Calculated properties

trigonal Au-Cu-Sn compound AuCuSn2 (space group P-3m1, #164) by LDA (VWN) → density of states within about 0.2 eV of the Fermi level 0.342 states/eV per atom, mean Fermi velocity 10.95 10⁵ m/s
orthorhombic In2AlSb3 (indium aluminum antimonide) (space group Imm2, #44) by r²SCAN → density 5.191 g/cm³, mean distance to the nearest neighbour 2.729 Å, lattice constant a 4.542 Å, lattice constant b 13.62 Å, lattice constant c 6.430 Å, mean distance from the Al site to its 4 nearest neighbours 2.690 Å
orthorhombic LiGeNO (space group Pca21, #29) by mBJ → mean electron effective mass 0.50 electron masses
rhombohedral Sb (space group R-3m, #166) by GGA-PBEsol (remark: doubtful) → density of states within about 0.4 eV of the Fermi level 0.197 states/eV per atom
cubic ordered Ge0.5Si0.5O2 (space group F-43m, #216) by GGA-PBEsol → volume 19 Å³ per atom
tetragonal CsV2P2 (cesium vanadium phosphide) (space group I4/mmm, #139), on the lattice of CsMn2P2 by GGA-PBEsol → density of states within about 0.2 eV of the Fermi level 0.918 states/eV per atom
AlMo (space group Cmmm) by MACE-MPA-0 (machine-learned potential) → volume 15 Å³ per atom
cubic perovskite CsPbBr3, -0.75% biaxial strain in the (001) plane by GGA-PBEsol → hole mass (harmonic mean over directions) 0.106 m_e [lab value: unstrained CsPbBr3 (Pnma): hole mass = 0.24 m_e (single crystal, angle-resolved photoelectron spectroscopy)]
rhombohedral TaS2 (tantalum sulfide) (space group R-3m, #166) by DFT-LDA (remark: doubtful: it includes the strain energy of another functional's geometry) → energy relative to the trigonal prismatic (2H) structure 34.76 meV/atom
tetragonal Ti-Ta-Ru-Al compound TiTaRuAl (space group P4mm, #99) by PET-OMat-S (machine-learned potential) → lowest optical phonon at the zone centre (negative if imaginary) 117.5 cm⁻¹
monoclinic YGa2AlO6 (yttrium gallium aluminum oxide) (space group Cm, #8) by r²SCAN → formation energy -2.7 eV per atom
tetragonal La2FeAlO6 (lanthanum iron aluminum oxide) (space group P4/mmm, #123) by r²SCAN → density of states at the Fermi level 0.082 states/eV per atom, spin polarisation near the Fermi level -44.24 %
Hf2Ga6C (space group Fm-3m) by GGA-PBEsol → volume 16 Å³ per atom
orthorhombic MnCoB2 (manganese cobalt boride) (space group Pmn21, #31) by WC → density of states within about 0.2 eV of the Fermi level 0.510 states/eV per atom, spin polarisation near the Fermi level -47.23 %, largest spin moment on one atom 1.649 μB
orthorhombic Ga2Al3Sb4As (space group Imm2, #44) by r²SCAN → hole mass (harmonic mean over directions) 0.154 m_e
cubic PdGe (palladium germanide) (space group P213, #198) by GGA-PBEsol → volume 15 Å³ per atom [lab value: PdGe (Pnma): volume = 15.75 Å³/atom (diffraction)]